Simulation summary

- ordered Ge0.5Si0.5O2 (space group P21, no. 4): PBEsol (remark: doubtful) harmonic mean of the directional hole effective masses 2.696 mₑ
- Ti6CP5 (space group P2/m, no. 10): PBEsol (remark: doubtful: the average over energy may be far from the value at the Fermi level itself, and can even change the other way) electronic DOS in a window of about ±0.4 eV centered on the Fermi energy 0.556 states/eV per atom
- CuInI4 (space group P-3m1, no. 164): LDA computed band-gap energy 0.00 eV
- Nb6As5P (space group C2, no. 5): PBEsol a 4.840 Å, cell length b 11.53 Å, lattice parameter c 7.643 Å, calculated density 7.899 g/cm^3, mean nearest-neighbor separation 2.570 Å, conventional unit cell angle β 108.3 deg
- V2Mo2Ge3Si5 (space group Amm2, no. 38): PBEsol cell volume per atom 13.5 Å³ per atom
- CaMg2Bi2 (space group P-3m1, no. 164): PBEsol cell volume per atom 29.5 Å³ per atom [observed: volume = 29.76 Å³/atom (diffraction)]
- TaP (tantalum phosphide) (space group P-6m2, no. 187), P = 10 GPa: r2SCAN+rVV10 cell volume per atom 15.1 Å³ per atom
- BaGe (barium monogermanide) (space group Cmcm, no. 63): LDA a 4.938 Å, cell length b 11.80 Å, lattice parameter c 4.175 Å, calculated density 5.732 g/cm^3, mean nearest-neighbor separation 2.967 Å [observed: a = 5.062, b = 11.954, c = 4.301 Å (X-ray diffraction, on the paper's own axes)]
- ScCu2InO4 (space group P-3m1, no. 164), uniaxially strained by +1% along [1-100]: PBE a 3.325 Å, lattice parameter c 11.56 Å, calculated density 5.299 g/cm^3, mean nearest-neighbor separation 1.927 Å, shortest Sc nearest-neighbour distance 2.152 Å, maximum distance from Sc to its first-shell neighbors 2.165 Å
- Hf2TiO6 (space group P-3m1, no. 164), with the lattice vectors of Hf2ZrO6: PBE computed smallest direct gap 1.935 eV
- MnP-type nickel monosilicide (space group Pnma, no. 62), +0.8% equibiaxial strain in (001): LDA cell volume per atom 11.5 Å³ per atom [observed: unstrained NiSi (Pnma): volume = 12.15 Å³/atom (diffraction)]
- Ni3Fe (space group Pmmn, no. 59): PBE cell volume per atom 11.1 Å³ per atom [observed: Ni3Fe (Pm-3m): volume = 11.14 Å³/atom (diffraction)]
- CuI, sheet: HSE06 conduction band minimum below the vacuum level 2.17 eV
- W2MoGe3Si3 (space group Cm), -1.5% biaxial strain in the (001) plane: SevenNet-l3i5 (machine-learned potential) cell volume per atom 14.3 Å³ per atom
- ZnInAlO4 (space group Imma, no. 74), uniaxially strained by -4.5% along [010]: PBEsol me* 0.26 mₑ
- Sc2Ni2N3Cl3 (space group P-6m2, no. 187): LDA net spin moment 0.23 μB/atom